rhombohedral germanium monosulfide (R3m)
functional: optB88-vdW
remark: without LO-TO splitting
highest optical phonon frequency at Γ: 200 cm⁻¹

monoclinic MnSb₂S₄ (C2/m), under biaxial strain of -1.5% in the (001) plane
functional: DFT-r2SCAN
magnetization M: 0.71 Bohr magnetons per atom

tetragonal copper indium oxide (P4mm)
functional: DFT (LDA)
electronic DOS in a window of about ±0.2 eV centered on the Fermi energy: 0.286 states/eV per atom
⟨v_F⟩: 5.841 10⁵ m/s

SiO2 (Fd-3m), +3.6% uniaxial strain along [001], other dimensions held
functional: PBE+D3(BJ)
remark: doubtful
reciprocal of the direction-averaged inverse hole effective mass: 1.438 m0

cubic potassium strontium indium phosphide KSrIn₃P₄ (P-43m)
functional: MACE-MPA-0 (machine-learned potential)
arithmetic mean of the Voigt and Reuss shear moduli: 7.62 GPa
Hill Young's modulus E_H: 21.45 GPa
elastic modulus C11: 58.47 GPa
elastic modulus C12: 28.55 GPa
elastic modulus C44: 4.68 GPa
Hill-averaged Poisson ratio: 0.407

tetragonal ordered CaZr₀.₅Ti₀.₅O₃ (P4/mmm)
functional: DFT-r2SCAN
density ρ: 4.097 g/cm³
mean NN distance: 2.113 Å
lattice parameter a: 4.009 Å
c-axis length: 7.951 Å
mean distance between the calcium site and the 12 closest atoms: 2.828 Å

monoclinic ordered Ta₀.₂₅Nb₀.₇₅Se₂ (P2/m), lattice fixed to that of TaNb₃S₈
functional: DFT-PBE
remark: doubtful: the average over energy may be far from the value at the Fermi level itself, and can even change the other way
electronic DOS in a window of about ±0.4 eV centered on the Fermi energy: 0.501 states/eV per atom

PtAu (P-6m2)
functional: DFT-r2SCAN
volume per atom: 16.6 Å^3/atom

tetragonal ordered InTe₀.₅Se₀.₅ (P4/mmm)
functional: MACE-MPA-0 (machine-learned potential)
remark: without LO-TO splitting
highest optical phonon frequency at Γ: 83 cm⁻¹

monoclinic TaSbO₅ (Pm), under biaxial strain of -4.5% in the (001) plane
functional: RPBE
computed band-gap energy: 2.07 eV

As2O5 (Fdd2), -1.2% biaxial strain in the (100) plane
functional: DFT-PBEsol
lattice parameter a: 8.698 Å
b: 17.53 Å
c-axis length: 5.598 Å
density ρ: 3.576 g/cm³
mean NN distance: 1.682 Å
shortest As–neighbor distance in the first coordination shell: 1.624 Å
experimental value: unstrained As2O5 (phase not stated): density = 4.32 g/cm³ (amorphous powder)

cubic Laves phase yttrium dialuminide
functional: PW91
electronic DOS in a window of about ±0.2 eV centered on the Fermi energy: 0.589 states/eV per atom

rhombohedral ordered ScGa₀.₅Al₀.₅O₃ (R3)
functional: HSE03
computed minimum direct energy gap: 5.981 eV

zinc-blende indium phosphide
functional: MACE-MPA-0 (machine-learned potential)
volume per atom: 26.7 Å^3/atom
experimental value: volume = 25.27 Å³/atom (diffraction)

WC-type vanadium carbide, under biaxial strain of -2% in the (0001) plane
functional: DFT-PBEsol
lattice parameter a: 2.750 Å
c-axis length: 2.680 Å
density ρ: 5.959 g/cm³
mean NN distance: 2.077 Å
shortest C–neighbor distance in the first coordination shell: 2.077 Å
longest C–neighbour distance in the first coordination sphere: 2.077 Å
experimental value: unstrained VC (Fm-3m): density = 5700 kg/m³

tetragonal niobium arsenide (I4₁md), lattice fixed to that of NbP
functional: AM05
bulk modulus B_0: 275 GPa
experimental value: NbAs (tetragonal, I41md): bulk modulus = 180 GPa (high-pressure XRD)

orthorhombic intermetallic Mn₂PtNi (Pmmm)
functional: DFT (LDA)
remark: doubtful
electronic DOS in a window of about ±0.2 eV centered on the Fermi energy: 1.335 states/eV per atom
⟨v_F⟩: 2.159 10⁵ m/s

orthorhombic In₂Sr₄PN (Amm2), -1% uniaxial deformation along [100]
functional: DFT-PBE
volume per atom: 30.4 Å^3/atom

monoclinic Sc₆Se₂Te₇ (C2/m)
functional: rev-vdW-DF2
reciprocal of the direction-averaged inverse hole effective mass: 0.255 m0

B2 AlPd (Pm-3m), +1.6% uniaxial strain along [110]
functional: DFT-PBEsol
density ρ: 7.823 g/cm³
mean NN distance: 2.626 Å
shortest Pd–neighbor distance in the first coordination shell: 2.626 Å
longest Pd–neighbour distance in the first coordination sphere: 2.654 Å
mean transverse strain ε_trans: -0.527 %
experimental value: unstrained AlPd (cubic, Pm-3m): density = 7.812 g/cm³ (phase stable above 1128 K, X-ray)

cubic intermetallic RuFe (Pm-3m)
functional: LAK
magnetization M: 2.00 Bohr magnetons per atom

hcp Cu (P63/mmc), +3% biaxial strain in the (11-20) plane
functional: MEAM (force field)
remark: without LO-TO splitting
highest optical phonon frequency at Γ: 184 cm⁻¹

HfAsI (P3m1), -2% biaxial strain in the (0001) plane
functional: PBE+D3(BJ)
lowest zone-center optical phonon frequency (negative if imaginary): 78.03 cm⁻¹
average electronic part of the relative permittivity: 13.18

cubic intermetallic Ir₃Al (Pm-3m), lattice fixed to that of Ir₃In
functional: MACE-MPA-0 (machine-learned potential)
remark: without LO-TO splitting
highest optical phonon frequency at Γ: 150 cm⁻¹